ZrSeS (P3̄m1) by rev-vdW-DF2 => theoretical energy band gap 0.0 eV; vs lab value: ZrSeS (alloy, P-3m1): band gap = 1.32 eV (optical absorption)
Ge₂SiN₄ (Cc), -4.5% biaxial strain in the (010) plane by LAK (remark: doubtful) => reciprocal of the direction-averaged inverse hole effective mass 1.196 m0
Cd₂HgZnS₄ (P3m1), P3m1 order with 10% unlike pairs by PET-OMAD-S+D3(BJ) (machine-learned potential) => E − E(P3m1 order, 20% unlike pairs) -0.199 meV per atom
AlCu (R-3m), on the lattice of PtCu by DFT (LDA) => density of states N(E) averaged over approximately EF ± 0.2 eV 0.342 states/eV per atom
WSeTe (P6̄m2), -1% biaxial strain in the (0001) plane by rev-vdW-DF2 => energy difference ΔE with respect to the unstrained lattice 2.847 meV per atom, average in-plane stress (tensile positive) -1.967 GPa
CrAl₂F₉ (P3̄m1) by PBE+U => a-axis length 5.255 Å, unit-cell parameter c 6.464 Å
Si₂CGe (Cm), -2% biaxial strain in the (010) plane by CHGNet 0.3.0 (machine-learned potential) (remark: doubtful: it relaxed to a cell whose proportions differ from the given one's by over 8%) => energy difference ΔE with respect to the unstrained lattice 8.080 meV per atom, average in-plane stress (tensile positive) -4.243 GPa
SnGe₂SiO₈ (Imm2), +3% biaxial strain in the (100) plane, other dimensions held by DFT-PBEsol => theoretical minimum vertical band gap 1.016 eV
Ti₂WSi₂Ge₄ (C2), +1.6% uniaxial strain along [010] by MACE-MPA-0 (machine-learned potential) => energy difference ΔE with respect to the unstrained lattice 2.714 meV per atom, uniaxial normal stress (compression negative) 3.505 GPa
CaZn₃O₄ (Fmm2), I-42m order by DFT-PBEsol (remark: doubtful: it relaxed to a cell whose proportions differ from the given one's by over 8%) => volume 13 Å³/atom
Ga₂NSb (P4̄m2) by DFT (r2SCAN) => average electron speed at the Fermi level 6.189 10⁵ m/s
LiCuS (P4̄2m) by DFT (r2SCAN) => reciprocal of the direction-averaged inverse hole effective mass 0.470 m0, Voigt–Reuss–Hill shear modulus 36.63 GPa, Young's modulus E in the Hill approximation 93.80 GPa, highest phonon frequency at q = 0 for the cell used in the calculation 454.3 1/cm, total-energy difference E − E(ordered F4̄3m) 15.38 meV per atom